Computed values

Mg4ZnSTeSe3 in P1 by SevenNet-l3i5 (machine-learned potential) => K_0 45 GPa
BaSr4Ca in Amm2, No. 38 by DFT (PBEsol) => K_0 12 GPa
TaTi5 in P6/mmm, No. 191 by EAM (force field) => K_0 115 GPa
Zr3VMo2Ge4 in Amm2, No. 38 by PET-OMat-S (machine-learned potential) => K_0 151 GPa
Nb10PtAu in P-1 by r2SCAN meta-GGA => K_0 192 GPa
Sc6C2Bi3 in I4/mmm, No. 139 by PET-OMat-S (machine-learned potential) => K_0 70 GPa
CoPt5Cu4 in P4/mmm by DFT (PBEsol) => K_0 232 GPa
YScAlN3 in Cm by MACE-MPA-0 (machine-learned potential) => K_0 140 GPa
CaRhP in P213, No. 198 by SevenNet-0 (machine-learned potential) => K_0 90 GPa
Hf4Zr2S3 in P-1, No. 2 by PET-MAD-S 1.6 (machine-learned potential) => K_0 127 GPa
Zr3Hf2TiPd6 in Cmmm, No. 65 by r2SCAN meta-GGA => K_0 147 GPa
antifluorite dimagnesium carbide by AFQMC => K_0 96 GPa [observed: bulk modulus = 87 GPa (cubic)]
LaC8 in P6/mmm, No. 191 by DFT (PBEsol) => K_0 185 GPa
HfLi3AuHg in P3m1, No. 156 by MACE-MPA-0 (machine-learned potential) => K_0 39 GPa
AgCu3Au4Sn4 in C2/m, No. 12 by DFT (PBEsol) => K_0 107 GPa
AgInS2 in C2/m by SevenNet-l3i5 (machine-learned potential) => K_0 51 GPa [observed: AgInS2 (chalcopyrite, I-42d): bulk modulus = 54.1 GPa]
In3Al2PSb4 in Cm by DFT (PBEsol) => K_0 51 GPa
Lu2NbVO8 in C2 by CHGNet 0.3.0+D3(BJ) (machine-learned potential) => K_0 150 GPa
Ba3In2As3P in Cm, No. 8 by SevenNet-0 (machine-learned potential) => K_0 24 GPa
In2AlGa3As4Sb2 in P1, No. 1 by r2SCAN meta-GGA => K_0 61 GPa
Ta2Ru in Fmmm by HSE06 hybrid DFT => K_0 259 GPa
ScHfN2 in R-3m by DFT (PBEsol) => K_0 245 GPa
wolframite-type scandium tantalate in P2/c, No. 13 by DFT (PBEsol) => K_0 184 GPa
iron dinitride in Pnnm, No. 58 by r2SCAN meta-GGA (remark: doubtful: it relaxed to a cell whose proportions differ from the given one's by over 8%) => K_0 222 GPa [observed: bulk modulus = 344 GPa (powder X-ray diffraction in a diamond anvil cell)]
Sc4PdIn3 in P4/mmm, No. 123 by PET-OMAD-S (machine-learned potential) => K_0 76 GPa
Fe2Co7Al3 in Immm, No. 71 by PET-OMat-S (machine-learned potential) => K_0 193 GPa
Zr3TaW8 in P3m1, No. 156 by DFT (PBEsol) => K_0 236 GPa
Mn7CrCo in Fmm2 by MACE-MPA-0 (machine-learned potential) => K_0 106 GPa
Cs2N3Br in P4/mbm, No. 127 by DFT (PBEsol) => K_0 16 GPa
MgCo2As2 in Fmmm by r2SCAN meta-GGA (remark: doubtful) => K_0 116 GPa
GaAl4AsSb4 in Imm2, No. 44 by DFT (PBEsol) => K_0 56 GPa
In2AlAs3 in P-3m1 by DFT (PBEsol) => K_0 76 GPa